First-principles data

[r2SCAN] monoclinic Ba3PdCd3 (space group C2/m): volume per atom = 35 Å^3/atom
[r2SCAN] monoclinic Zr32IrTe31 (space group Cm): volume per atom = 25 Å^3/atom
[r2SCANh] trigonal Hf8Ge(CN2)3N10 (space group P-3m1): volume per atom = 13 Å^3/atom
[r2SCAN+rVV10] monoclinic ordered Ba0.5Ca0.5I2 (space group P2/c): volume per atom = 43 Å^3/atom
[r2SCANh] monoclinic Sr7Cu16ZnO24 (space group Cm): volume per atom = 13 Å^3/atom
[r2SCAN+rVV10] trigonal Cs3As2Cl9 (space group P-3m1): volume per atom = 29 Å^3/atom
[r2SCAN+rVV10] Li5Ca2Zn12 (space group R-3m): volume per atom = 16 Å^3/atom
[r2SCAN] monoclinic In2GeS4 (space group C2/m): volume per atom = 22 Å^3/atom
[r2SCAN+rVV10] monoclinic Pd4PbGeAs2 (space group Pm): volume per atom = 18 Å^3/atom
[r2SCAN+rVV10] Ti(CO3)2 (space group P-3): volume per atom = 10 Å^3/atom
[r2SCAN+rVV10] Cd4MnTe4Se (space group I-4): volume per atom = 33 Å^3/atom
[r2SCAN] triclinic ordered NiGe0.125Si0.875 (space group P-1): volume per atom = 12 Å^3/atom
[r2SCAN] hexagonal KPt6AgB2 (space group P6/mmm): volume per atom = 15 Å^3/atom
[r2SCAN] rhombohedral CrFe11Si4 (space group R-3m): volume per atom = 11 Å^3/atom
[r2SCAN+rVV10] orthorhombic CsTeF5 (space group Pbcm): volume per atom = 19 Å^3/atom
[r2SCAN] famatinite Cu3SbS4: volume per atom = 19 Å^3/atom; vs experiment: volume = 19.49 Å³/atom (diffraction)
[r2SCAN] HfTiGe4 (space group Amm2): volume per atom = 17 Å^3/atom
[r2SCAN+rVV10] orthorhombic RbAs (space group P2_12_12_1): volume per atom = 34 Å^3/atom; vs experiment: volume = 34.27 Å³/atom (diffraction)
[r2SCAN+U] LiMn2O3 (space group P1): volume per atom = 10 Å^3/atom
[HSE06] orthorhombic La2SiO4Se (space group Pbcm): volume per atom = 16 Å^3/atom
[r2SCAN] monoclinic Sr2GdOsO6 (space group C2/m): volume per atom = 14 Å^3/atom
[r2SCAN+rVV10] orthorhombic Y2Ag2Zn (space group Immm): volume per atom = 22 Å^3/atom
[r2SCAN+rVV10] orthorhombic Ca3As4 (space group Fdd2): volume per atom = 24 Å^3/atom
[r2SCAN] monoclinic Sc4N2S3 (space group C2/m): volume per atom = 17 Å^3/atom